{"compound": "ordered W₀.₅Mo₀.₅Te₂", "system": "two-dimensional structure", "method": "revPBE", "reciprocal of the direction-averaged inverse hole effective mass [m0]": 0.552}
{"compound": "Al3B5N8", "space_group": "Imm2", "method": "rev-vdW-DF2", "volume [A^3/atom]": 10}
{"compound": "rutile TiO₂", "system": "+2.25% biaxial strain in the (001) plane", "method": "LDA", "strain energy [meV per atom]": 11.89, "avg. in-plane stress (+ = tension) [GPa]": 8.389}
{"compound": "cubic InCu", "space_group": "No. 221", "method": "SCAN", "density of electronic states g(E) within roughly 0.2 eV on either side of the Fermi level [states/eV per atom]": 0.373}
{"compound": "rhombohedral CaBaOS", "space_group": "No. 160", "method": "SevenNet-l3i5+D3(BJ) (machine-learned potential)", "lowest zone-center optical phonon frequency (negative if imaginary) [1/cm]": 96.68}
{"compound": "trigonal Sb₂GaP₃", "space_group": "No. 156", "method": "SCAN", "remark": "doubtful: the gap is so narrow that the bands may be inverted", "effective mass of electrons [m0]": 0.44}
{"compound": "Sr2ZrTiO6", "space_group": "P4/mmm", "method": "PBEsol", "formation energy [eV per atom]": -3.3}
{"compound": "ThAu2", "space_group": "P6/mmm", "system": "at 3 GPa", "method": "PBEsol", "a [Å]": 4.733, "lattice constant c [Å]": 3.305, "mass per unit volume [g/cm3]": 16.21, "⟨dNN⟩ [Å]": 2.886, "measured": "ThAu2 (P6/mmm) at ambient pressure: a = 4.74, c = 3.402 Å (diffraction)"}
{"compound": "GeSi7", "space_group": "R3", "system": "-1.5% biaxial strain in the (0001) plane, other dimensions held", "method": "r2SCAN", "remark": "doubtful", "density of electronic states g(E) within roughly 0.2 eV on either side of the Fermi level [states/eV per atom]": 0.086}
{"compound": "orthorhombic Sn₄C₃Ge", "space_group": "No. 38", "method": "MACE-MPA-0 (machine-learned potential)", "remark": "without LO-TO splitting", "highest optical phonon frequency at Γ [1/cm]": 502}
{"compound": "BaFe2ZrO6", "space_group": "P4/mmm", "method": "PBE", "remark": "doubtful", "maximum atom-resolved spin moment [μ_B]": 1.844}
{"compound": "Cd2GeZnSe4", "space_group": "Amm2", "system": "at 6 GPa", "method": "PBEsol", "density of electronic states g(E) within roughly 0.2 eV on either side of the Fermi level [states/eV per atom]": 0.149}
{"compound": "orthorhombic Ca₃SiS", "space_group": "No. 74", "method": "PBEsol", "θD^el [K]": 311.0}
{"compound": "orthorhombic InPt₂Sb", "space_group": "No. 31", "method": "PET-OMAD-S (machine-learned potential)", "G_VRH [GPa]": 35.21, "polycrystalline Young's modulus (Hill) [GPa]": 97.07}
{"compound": "MnFeNi2", "space_group": "I-4m2", "system": "+1.5% uniaxial strain along [100]", "method": "PBEsol", "remark": "not the ground state; doubtful: the cells may be in different spin or electronic states, so their differences needn't come from the stated change", "net spin moment [μB/atom]": 1.8}
{"compound": "orthorhombic ordered Ga₀.₂₅Al₀.₇₅As", "space_group": "No. 38", "system": "+3% uniaxial strain along [100]", "method": "GFN1-xTB (tight binding)", "volume [A^3/atom]": 22}
{"compound": "orthorhombic ordered Ge₀.₇₅Si₀.₂₅O₂", "space_group": "No. 65", "system": "+1.5% biaxial strain in the (001) plane, other dimensions held", "method": "HSE06@PBE", "calculated band-gap energy [eV]": 3.9}
{"compound": "trigonal Ge₅C₃", "space_group": "No. 156", "method": "vdW-DF-cx", "calculated band-gap energy [eV]": 0.0}
{"compound": "Ge6Si5C", "space_group": "P3m1", "method": "PET-MAD-S 1.6 (machine-learned potential)", "bulk modulus K [GPa]": 86}
{"compound": "cubic AlCuCo", "space_group": "No. 216", "method": "PET-OMat-S (machine-learned potential)", "bulk modulus K [GPa]": 120}
{"compound": "orthorhombic ordered Hf₀.₅Ti₀.₅O₂", "space_group": "No. 47", "system": "+6.75% shear strain between [100] and [001]", "method": "r2SCAN", "calculated band-gap energy [eV]": 2.3, "measured": "Hf0.5Ti0.5O2 (orthorhombic, Pbcn): optical gap 3.42 eV (film, annealed, indirect allowed transition, XPS Hf:Ti 0.38:0.62, optical absorption)"}
{"compound": "tetragonal Hf₂GeSiO₈", "space_group": "No. 82", "method": "SevenNet-l3i5 (machine-learned potential)", "G_VRH [GPa]": 90.07, "polycrystalline Young's modulus (Hill) [GPa]": 238.5, "elastic stiffness constant C11 [GPa]": 385.8, "elastic stiffness constant C12 [GPa]": 183.0, "elastic stiffness constant C13 [GPa]": 147.5, "elastic stiffness constant C33 [GPa]": 318.5}
{"compound": "CoF3", "space_group": "R-3c", "system": "+5.4% shear strain between [11-20] and [0001]", "method": "LDA+U", "net spin moment [μB/atom]": 1.0}
{"compound": "rhombohedral CdZnC₂O₆", "space_group": "No. 148", "method": "WC", "effective mass of electrons [m0]": 0.68}